Y<sub>2</sub>ZnNiB<sub>2</sub>N<sub>2</sub> (space group P-4m2) / DFT-r2SCAN / calculated band gap 0.00 eV
strontium aluminate (space group Pnma), at 2.5 GPa / DD-r2SCANH / calculated band gap 7.82 eV [measured: SrAl2O4 (P21) at ambient pressure: optical gap 6.5 eV (onset of fundamental absorption in VUV spectra)]
lead dioxide (space group I4/m), -4.5% uniaxial strain along [110] / DSH+SOC / calculated band gap 2.25 eV [measured: unstrained PbO2 (β, P42/mnm): optical gap 1.7 eV]
Au<sub>2</sub>ZnSiSe<sub>2</sub>S<sub>2</sub> (space group C2), on the lattice of Ag2ZnSiSe2S2 / optPBE-vdW (remark: doubtful: this method may have relaxed the cell to another structure than the given one) / calculated band gap 0.96 eV
Ca<sub>4</sub>SnAs<sub>7</sub> (space group Cm) / DFT-HSE06 / calculated band gap 0.00 eV
ordered Mg<sub>0.25</sub>Hg<sub>0.75</sub>O (space group I4/mmm) / WC / calculated band gap 0.00 eV
Ni<sub>5</sub>Al<sub>3</sub> (space group Im-3m) / PBEsol+SOC / calculated band gap 0.00 eV
LuCuS2 (space group P3m1) / DFT-HSE06 / calculated band gap 2.54 eV
CaY2InC (space group P4/mmm) / DFT-PBEsol / calculated band gap 0.00 eV
Sn4STe3 (space group R-3m) / WC / calculated band gap 0.00 eV
Ge<sub>3</sub>SeTe<sub>2</sub> (space group C2/c) / B3LYP / calculated band gap 0.89 eV
MgAl<sub>4</sub>As<sub>4</sub>Se (space group R3m) / DFT-r2SCAN / calculated band gap 1.73 eV
Zr<sub>4</sub>C<sub>3</sub>N (space group Cmmm) / DFT-r2SCAN / calculated band gap 0.00 eV
Pd<sub>5</sub>Pt (space group P4/mmm), on the lattice of Pd5Ni / DFT-PBEsol / calculated band gap 0.00 eV
sulfur (space group C222<sub>1</sub>) / DD-RSH-CAM / calculated band gap 3.46 eV [measured: S (native sulfur, Fddd): band gap 2.6 eV (approximate)]
La5YAu4Ag2 (space group I4mm) / r2SCAN+SOC / calculated band gap 0.00 eV
GeSb<sub>2</sub>Se<sub>4</sub> (space group R-3m), at 0.5 GPa / DFT-HSE06 / calculated band gap 0.34 eV
YScSi<sub>2</sub> (space group Amm2) / DFT-HSE06 / calculated band gap 0.00 eV
Ti<sub>3</sub>GaB<sub>4</sub> (space group Pmmm) / DFT-PBEsol / calculated band gap 0.00 eV
TiPdAl (space group P6<sub>3</sub>/mmc), +2% biaxial strain in the (0001) plane / DFT-HSE06 / calculated band gap 0.00 eV
BaScF<sub>5</sub> (space group P4/mmm) / DFT-HSE06 / calculated band gap 7.51 eV
Sn3Ge2S10 (space group P-3m1) / DFT (LDA) / calculated band gap 0.33 eV
Mg<sub>2</sub>TaCu (space group I4/mmm) / DFT-PBEsol / calculated band gap 0.00 eV
CaTaGe (space group P4/nmm) / DFT-HSE06 / calculated band gap 0.00 eV
MgHfAgZn (space group F-43m) / DFT-HSE06 / calculated band gap 0.00 eV
Sb<sub>4</sub>AlN<sub>5</sub> (space group R3m) / DFT-HSE06 / calculated band gap 0.43 eV
CaPtGe (space group P6<sub>3</sub>/mmc) / vdW-DF-cx / calculated band gap 0.00 eV
Al5PAs4 (space group I-4) / DFT-HSE06 / calculated band gap 2.11 eV
germanium disulfide (space group Pnnm) / r2SCAN50 / calculated band gap 2.53 eV [measured: GeS2 (phase not stated): band gap 3.4 eV]
Rb2LaYTe4 (space group P2/m) / DFT-HSE06 / calculated band gap 2.14 eV
GaAlB<sub>2</sub>Sb<sub>4</sub> (space group Amm2) / HSEsol / calculated band gap 0.52 eV
In6N2AsPSb2 (space group Cm) / MS1 / calculated band gap 0.00 eV